c-BN, +1.5% [110]/[001] shear strain by DD-r2SCANH -> calculated min. direct gap 11.37 eV [measured: BN (hexagonal (layered), P63/mmc): smallest direct gap 6.42 eV (film, 300 K, photocurrent excitation spectroscopy)]
SrZrO$_3$ (Imma) by DFT-PBEsol -> calculated min. direct gap 3.668 eV
InHCl$_2$ (R$\bar{3}$m) by DD-r2SCANH+SOC -> calculated min. direct gap 5.645 eV
Sn$_4$ZnPbS$_2$Te$_4$ (Cm) by DFT-PBEsol -> calculated min. direct gap 0.640 eV
Na$_3$AuS$_2$ (R$\bar{3}$c) by WC -> calculated min. direct gap 2.825 eV
TiPtSi (F$\bar{4}$3m) by TPSS -> calculated min. direct gap 1.805 eV
Al$_4$BAs$_5$ (R3m) by DFT-HSE06 -> calculated min. direct gap 1.038 eV, m$_h$* (harmonic average over directions) 0.231 m_e
Ba$_3$In$_2$O$_6$ (I4/mmm) by DSH -> calculated min. direct gap 4.074 eV
Cu$_2$GaAlS$_2$Se$_2$ (C2) by HLE16 -> calculated min. direct gap 1.985 eV
ZnTiF$_6$ (Fm$\bar{3}$m), (001) biaxial strain, ε$_∥$ = +3%, ε$_⊥$ = 0 by DFT-PBEsol -> calculated min. direct gap 4.500 eV
NaLiMgSe$_2$ (P3m1) by SCAN -> calculated min. direct gap 2.804 eV
LiLaTe$_2$ (R$\bar{3}$m) by r2SCAN-L -> calculated min. direct gap 2.213 eV